First-principles data

* beta-SiC(110) surface, hydrogen-terminated film, 9.2 Å thick: r²SCAN (remark: doubtful: it includes the strain energy of another functional's geometry) surface formation energy with respect to the bulk and H₂ molecules -0.022 J m⁻²
* ordered WGe₀.₅Si₁.₅, thin (010)-oriented layer, t_film ≈ 12 Å, surface ∥ parent {110}_tet: PBEsol DOS near E_F (about ±0.2 eV) 0.553 states/eV per atom
* M'-type TaYO₄(010) surface, thickness t = 10.8 Å: HSE06@PBE calculated band gap E_g 6.07 eV; vs expt.: TaYO4 (P2/c): optical gap = 5.1 eV (at an unstated temperature, from absorption and luminescence, on a powder)
* ferruccite (NaBF₄) [Cmcm], (001) facet, thickness t = 6.9 Å: r²SCAN calculated band gap E_g 8.85 eV
* Ti₂CN [P4/mmm]: LDA compression modulus 309 GPa
* Al₃Ni(010) surface [C2/m], thickness t = 4.2 Å: LDA (remark: doubtful: the average over energy may be far from the value at the Fermi level itself, and can even change the other way) DOS near E_F (about ±0.2 eV) 0.465 states/eV per atom
* sphalerite ZnTe, Se incorporated on the Te sublattice, 1 of 16 replaced: HSE06@PBE calculated largest gap near E_F 2.117 eV, calculated energy separation between the highest filled and lowest empty states 2.117 eV; vs expt.: undoped ZnTe (F-43m): band gap = 2.26 eV (298 K)
* CuNi(110) surface [Pm3̄m], thickness t = 11.8 Å: PET-OMat-S (machine-learned potential) surface energy 1.83 J m⁻²
* Pt₂HfSe₆ [C2/m]: PBE (remark: doubtful: the gap is so narrow that the bands may be inverted) harmonic average of the effective mass of holes over crystal directions 0.378 m_0
* ordered In₀.₇₅Ga₀.₂₅P(010) surface [Cm], thickness t = 10.2 Å: r²SCAN+rVV10 ionization potential 5.45 eV
* GaIn₃Se₃Te, nanosheet: r²SCAN (remark: doubtful) ionization potential 5.86 eV
* ilmenite NbLiO₃, neutral interstitial H atom, supercell size: 40 atoms: PBE calculated largest gap near E_F 3.069 eV, calculated energy separation between the highest filled and lowest empty states 0.448 eV; vs expt.: undoped NbLiO3 (R3c): optical gap = 3.8 eV (single crystal, onset of fundamental absorption, approximate)
* SnZr₂HfS₈ [Cm], nanosheet, 2-layer: r²SCAN+D3(BJ) ionization potential 6.84 eV
* Fe₃N [P6₃22], neutral Fe-on-N antisite, supercell size: 24 atoms: PBEsol average outward displacement of the defect's nearest neighbors 0.300 angstrom, largest atomic shift in the host crystal 0.365 angstrom
* 2H-VS2 [P63/mmc], sheet, 2 layers: LDA WF 6.15 eV
* SnGe₅(112̄0) surface [P3m1], hydrogen-terminated film, 4.2 Å thick: PBE centre-to-centre vertical distance between the film's highest and lowest atoms other than hydrogen 2.203 angstrom, minimum pair distance r_min (H atoms omitted) 2.459 angstrom
* EuO, (110) film, about 9 Å thick, with Gd for the outermost Eu: r²SCAN (remark: doubtful) calculated band gap E_g 0.00 eV
* NiFeMn(112̄0) surface [P3m1], thickness t = 4.9 Å: r²SCAN (remark: doubtful) WF 4.50 eV
* ZnSiSb₂(112̄0) surface [P3m1], thickness t = 8.6 Å: PBE ionization potential 4.52 eV
* In₄O₃Te₃ [P1], neutral vacant O site (site 3 of 3), supercell size: 30 atoms: PBEsol (remark: doubtful: it relaxed to a cell whose proportions differ from the given one's by over 8%) DOS near E_F (about ±0.4 eV) 0.227 states/eV per atom
* Sb₄SSeTe₄ [Cm]: PBE0@PBE calculated band gap E_g 0.90 eV
* Zn₃HgMgS₅(112̄0) surface [R3m], thickness t = 3.9 Å: PBEsol average nearest-neighbour interatomic distance 2.267 angstrom, geometric slab thickness excluding atomic radii 2.568 angstrom, shortest interatomic distance 2.215 angstrom
* ordered HfS₀.₅Se₁.₅ [C2/m], nanosheet, layer number N = 1: PBE+D3(BJ) average nearest-neighbour interatomic distance 2.618 angstrom, z_max − z_min of the atomic positions 3.272 angstrom, lattice parameter a 3.712 angstrom, unit-cell edge length b 12.81 angstrom
* HfGeO₄ [Cmmm], neutral vacant O site (next to 1 Ge and 2 Hf), 24-atom supercell, -0.8% in-plane biaxial strain, (010)-oriented in the ordered crystal's frame, pure-element reservoirs: RPBE (remark: doubtful: it includes the strain energy of another functional's geometry) formation enthalpy 4.36 eV